Within DFT-PBE, BaCaZr2O6 (space group #123) (at 5 GPa) is found to have a unit-cell edge length a of 4.134 Å, a lattice parameter c of 8.261 Å, a density ρ of 5.362 g cm⁻³, an avg. NN distance rNN of 2.222 Å, a minimum first-shell distance around Zr of 2.019 Å and a distance from zirconium to the furthest atom in its first coordination sphere of 2.111 Å.
FePd3Co3Al (space group P-4m2) was studied in PET-OMat-S (machine-learned potential) (remark: without LO-TO splitting), where its highest phonon wavenumber at q = 0 (without LO–TO splitting) equals 305 cm-1.
Within GFN1-xTB (tight binding), 2H-WSe2 (space group P63/mmc) (+1% uniaxial strain along [11-20]) is found to have a volume per atom of 19.0 Å^3/atom. Experimentally, unstrained WSe2 (P63/mmc) has a volume of 20.26 Å³/atom (diffraction).
ScNbZr2F6 (space group #38) (at 6 GPa) was studied in rVV10, where its density ρ equals 5.355 g cm⁻³, its avg. NN distance rNN equals 2.214 Å and its change in cell volume equals -14.71 %.
pyrite-type RuS2 (space group #205) ((001) plane strained biaxially by +1.5%) was studied in DFT-PBEsol, where its strain-induced change in total energy equals 9.630 meV per atom and its average in-plane stress (tensile positive) equals 6.963 GPa.
NbMoS4 (space group #187) (+1% strain along the [1-100] axis, no transverse cell relaxation) was studied in PBE+D3(BJ), where its average DOS within approximately ±0.2 eV of the Fermi level equals 0.433 states/eV per atom.
Pb2RuSnO6 (space group #123) was studied in SCAN (remark: doubtful: a missing or small moment may come from starting with too little spin, or none), where its average DOS within approximately ±0.2 eV of the Fermi level equals 0.488 states/eV per atom and its maximum site-projected spin moment equals 0.000 μ_B.
purple plague (AuAl2) was studied in MS2, where its average DOS within approximately ±0.2 eV of the Fermi level equals 0.297 states/eV per atom and its mean magnitude of the group velocity on the Fermi surface equals 11.18 10⁵ m/s.
ScNiO3 (space group #99) was studied in DFT-r2SCAN, where its average DOS within approximately ±0.2 eV of the Fermi level equals 0.281 states/eV per atom.
Pd3Ni3GeSi2 (space group #6) was studied in DFT-PBEsol, where its volume per atom equals 12.7 Å^3/atom.
β-Ge3N4 (space group P63/m) (+1% biaxial strain in the (0001) plane) was studied in GLLB-SC, where its calculated lowest direct band-gap energy E_dir equals 3.115 eV.
Within DFT-PBE, MgZn5O6 (space group #157) ((0001) plane strained biaxially by -1.5%) is found to have a calculated electronic band gap of 1.11 eV.